potassium trihydrogen selenite [Pbcn] by SCAN → V/N 13.0 A^3/atom
rutile SnO2 [P42/mnm], on the r2SCAN structure by AFQMC (remark: in a supercell of 12 atoms, carried to the infinite crystal by the RPA) → V/N 12.0 A^3/atom [expt.: volume 11.97 Å³/atom (diffraction)]
NbNi3 [Pmmn] by vdW-DF-cx → V/N 12.0 A^3/atom [expt.: volume 12.32 Å³/atom (diffraction)]
δ-erbium(III) sulfide by OFR2 → V/N 22.5 A^3/atom [expt.: volume 22.95 Å³/atom (diffraction)]
monoclinic gallium oxide by HSE06+D3 → V/N 10.3 A^3/atom [expt.: volume 10.44 Å³/atom (273 K, diffraction)]
chalcopyrite cadmium germanium phosphide by r2SCAN+rVV10 → V/N 22.2 A^3/atom [expt.: volume 22.15 Å³/atom (diffraction)]
Ni2TaAl [Fm-3m] by r2SCAN-L → V/N 13.2 A^3/atom
σ-Ta2Al [P4_2/mnm] by PET-OMat (a learned potential that was trained on PBE), at its own relaxed structure and not DFT's → V/N 17.2 A^3/atom
lacunar spinel GaV4Se8 [F-43m] by SCAN → V/N 20.3 A^3/atom [expt.: volume 20.02 Å³/atom (diffraction)]
cadmium tetraphosphide [P2_1/c] by r2SCAN meta-GGA → V/N 20.7 A^3/atom [expt.: volume 20.67 Å³/atom (diffraction)]
cubic Laves phase ScAl2 by optB88-vdW → V/N 18.1 A^3/atom
lead germanate [P3] by RPBE → V/N 19.4 A^3/atom [expt.: volume 16.95 Å³/atom (298 K, diffraction)]
hafnium germanate [I4_1/a] by RPBE → V/N 10.9 A^3/atom [expt.: volume 10.34 Å³/atom (diffraction)]
LaNiC2 [Amm2] by RPBE → V/N 14.3 A^3/atom
KTP-type thallium titanyl phosphate by revPBE+D3 (remark: D3 may have made this false) → V/N 14.3 A^3/atom [expt.: volume 13.72 Å³/atom (293 K, diffraction)]
CrB-type scandium monosilicide [Cmcm] by rev-vdW-DF2 → V/N 17.9 A^3/atom
chalcanthite (CuSO4·5H2O) by revPBE+D3 → V/N 8.7 A^3/atom [expt.: volume 8.72 Å³/atom (diffraction)]
Cu2MgSiS4 [Pmn21] by r2SCAN+D4 → V/N 18.4 A^3/atom [expt.: volume 18.83 Å³/atom (293 K, diffraction)]
lithium triniobate [P2_1/c] by DFT-LDA → V/N 11.0 A^3/atom [expt.: volume 11.40 Å³/atom (diffraction)]
tetrahydroxydiboron [P2_1/c] by PET-OMATPES (a learned potential that was trained on r2SCAN), at its own relaxed structure and not DFT's → V/N 8.7 A^3/atom [expt.: volume 8.98 Å³/atom (273 K, diffraction)]
orthorhombic potassium cyanide [Pmmn] by PET-OMATPES (a learned potential that was trained on r2SCAN), at its own relaxed structure and not DFT's → V/N 22.6 A^3/atom
Hf3Si2 [P4/mbm] by DFT (PBEsol) → V/N 17.6 A^3/atom
BaHgSe2 [Pmc2_1] by r2SCAN meta-GGA → V/N 31.8 A^3/atom [expt.: volume 30.76 Å³/atom (153 K, diffraction)]
α-lanthanum sulfide by rVV10 → V/N 25.6 A^3/atom [expt.: volume 25.78 Å³/atom (diffraction)]